We ran PBEsol on C1 N1 Ta1 Zr1 (space group No. 156) and found that its elastic Debye temperature θ<sub>D</sub> is 579.8 K.

When B2 CoAl (space group Pm-3m) (+0.8% biaxial strain in the (001) plane) is calculated with r2SCAN, the atomic volume is 11 Å3/atom.

As measured, unstrained TiCu (P4/nmm) has a volume of 14.22 Å³/atom (diffraction). We ran EAM (force field) on γ-TiCu ((110)-plane biaxial strain: -3.6%) and found that its atomic volume is 14 Å3/atom.

When B2 N1 P1 (space group No. 115) is calculated with MS2, the hole effective mass m<sub>h</sub>* harmonically averaged over directions is 0.306 m_0.